At the r2SCAN meta-GGA level, Sr2GaNbO6 (R-3) shows an ε_elec from r2SCAN of 4.39.
According to r2SCAN meta-GGA, Cr3Mn2ZnSi9 (C2) has an ε_elec from r2SCAN of 28.33.
At the r2SCAN meta-GGA level, LiGaSnS4 (I-4) shows an ε_elec from r2SCAN of 5.12.
At the r2SCAN meta-GGA level, potassium hexafluoroaurate(V) (R-3) shows an ε_elec from r2SCAN of 2.55.
According to r2SCAN meta-GGA, lutetium oxide iodide (P4/nmm) has an ε_elec from r2SCAN of 4.59.
At the r2SCAN meta-GGA level, Cs3Sn2Br9 (P3m1) shows an ε_elec from r2SCAN of 5.10.
According to r2SCAN meta-GGA, molybdic oxide (I4mm) has an ε_elec from r2SCAN of 5.68. In experiments on MoO3 (Pnma), the electronic permittivity is 5.31.
According to r2SCAN meta-GGA, Cs2NaAlH6 (Fm-3m) has an ε_elec from r2SCAN of 3.45.
At the r2SCAN meta-GGA level, Rb3Cu3As2 (R-3m) shows an ε_elec from r2SCAN of 6.50.
At the r2SCAN meta-GGA level, KBeP (P6_3/mmc) shows an ε_elec from r2SCAN of 5.70.
According to r2SCAN meta-GGA, trirutile-type lithium hexafluorogermanate has an ε_elec from r2SCAN of 2.06.
According to r2SCAN meta-GGA, PbLaSbO6 (P312) has an ε_elec from r2SCAN of 4.09.
According to r2SCAN meta-GGA, NaCuTiS3 (Pnma) has an ε_elec from r2SCAN of 9.54.
According to r2SCAN meta-GGA, tellurium(IV) oxide (Pna2_1) has an ε_elec from r2SCAN of 4.77. In experiments on TeO2 (alpha, tetragonal paratellurite, P41212), the electronic permittivity is 5.38 (single crystal, along c, 300 K, FT-IR reflectance).
At the r2SCAN meta-GGA level, CaNb2O6 (Pbcn) shows an ε_elec from r2SCAN of 4.41.
According to r2SCAN meta-GGA, KSbSe2 (Cc) has an ε_elec from r2SCAN of 5.37.
At the r2SCAN meta-GGA level, zinc titanium nitride (I-42d) shows an ε_elec from r2SCAN of 7.41.
According to r2SCAN meta-GGA, α-cristobalite SiO2 (P41212) has an ε_elec from r2SCAN of 2.20. When SiO2 (P41212) is measured, the electronic permittivity is 2.2 (along c).
According to r2SCAN meta-GGA, CsAgF6 (R-3) has an ε_elec from r2SCAN of 2.82.
According to r2SCAN meta-GGA, LiBrCl2 (C2/m) has an ε_elec from r2SCAN of 4.09.
According to r2SCAN meta-GGA, TlTaF6 (R-3) has an ε_elec from r2SCAN of 2.52.
At the r2SCAN meta-GGA level, Li3SiO3F (Cmc2_1) shows an ε_elec from r2SCAN of 2.37.
At the r2SCAN meta-GGA level, tetragonal dizinc titanate shows an ε_elec from r2SCAN of 4.86.
At the r2SCAN meta-GGA level, Ba3B2Se6 (R-3c) shows an ε_elec from r2SCAN of 4.83.
According to r2SCAN meta-GGA, CaPb3F8 (Pm-3m) has an ε_elec from r2SCAN of 2.96.
According to r2SCAN meta-GGA, Li4ZnO3 (I-4m2) has an ε_elec from r2SCAN of 3.13.
At the r2SCAN meta-GGA level, zinc metagermanate ilmenite shows an ε_elec from r2SCAN of 3.99.
At the r2SCAN meta-GGA level, PbBi2S4 (Pnma) shows an ε_elec from r2SCAN of 12.23.
According to r2SCAN meta-GGA, NbON (I41md) has an ε_elec from r2SCAN of 7.98.
According to r2SCAN meta-GGA, La2TeF4 (R-3m) has an ε_elec from r2SCAN of 4.65.
At the r2SCAN meta-GGA level, silver orthothiophosphate (Cm) shows an ε_elec from r2SCAN of 6.51.
According to r2SCAN meta-GGA, Sc2WO6 (Pbcn) has an ε_elec from r2SCAN of 5.05.